Calculated properties

AuGaSe2 (space group P3m1), constrained to the AuScSe2 lattice / r²SCAN / electronic DOS in a window of about ±0.2 eV centered on the Fermi energy 0.233 states/eV per atom
Ru7B3 (space group P63mc), biaxially strained by +2% in the (10-10) plane / LDA / calculated bandgap 0.00 eV; vs measured: unstrained Ru7B3 (P63mc): band gap = 0 eV (a metal, no gap)